We ran PBEsol+SOC on As_S (next to 4 Bi) in SrBi2S4 (#63) (dopant: As, 12.5%) and found that its theoretical gap between filled and empty levels is 0.000 eV. When chalcostibite CuSbS2 (Pnma) is calculated with r2SCAN+D3(BJ)-ATM, the theoretical widest gap near the Fermi level is 1.012 eV and the theoretical gap between filled and empty levels is 1.012 eV. In the lab, it shows an optical gap of 1.5 eV (surface oxidised to antimony oxide, optical measurements). We ran DFT (PBEsol) on a neutral vanadium interstitial in CsInVCl6 (#149) (supercell of 27 atoms) (remark: not the ground state) and found that its net spin moment of the cell is 8 μB and its largest spin moment on one atom is 2.007 μB. When CsInBr3 (#148) is calculated with DFT-LDA (remark: doubtful: it includes the strain energy of another functional's geometry), the formation energy is -1.6 eV/atom. We ran MACE-MPA-0 (machine-learned potential) on the (100) face of La4Sn2O (#139) (9.6-Å-thick slab) and found that its surface energy is 0.7 J/m2. When a two-dimensional (2D) nanosheet of 2H-WS2 (thickness of 4 layers) is calculated with HSE06@PBE, the electron affinity is 3.7 eV. In the lab, WS2 (R3m) shows an electron affinity of 3.62 eV (film, 1 layer, inverse photoemission with UPS). When N_P (5-fold site) in MoP2 (#36) (substitution level 1/24) is calculated with r2SCAN+SOC, the density of states within about 0.4 eV of the Fermi level is 0.180 states/eV per atom. When As_N in LiBeN (#14) (substitution level 1/16) is calculated with HISS, the theoretical widest gap near the Fermi level is 3.795 eV and the theoretical gap between filled and empty levels is 3.795 eV.